First-principles data

Crystal; Space group; Functional; Result; measured
Ba2IrO4; I41/acd; HSE06; "max. abs. magnetic moment per Ir atom (within atomic spheres) 0.47 μ_B; max. abs. magnetic moment per O atom (within atomic spheres) 0.13 μ_B"; Ba2IrO4 (I4/mmm): ordered moment 0.34 μB (for Ir, muon spin rotation)
SrCu₃Hf₄O₁₂; Im-3; HSE06; max. abs. magnetic moment per Cu atom (within atomic spheres) 0.74 μ_B; -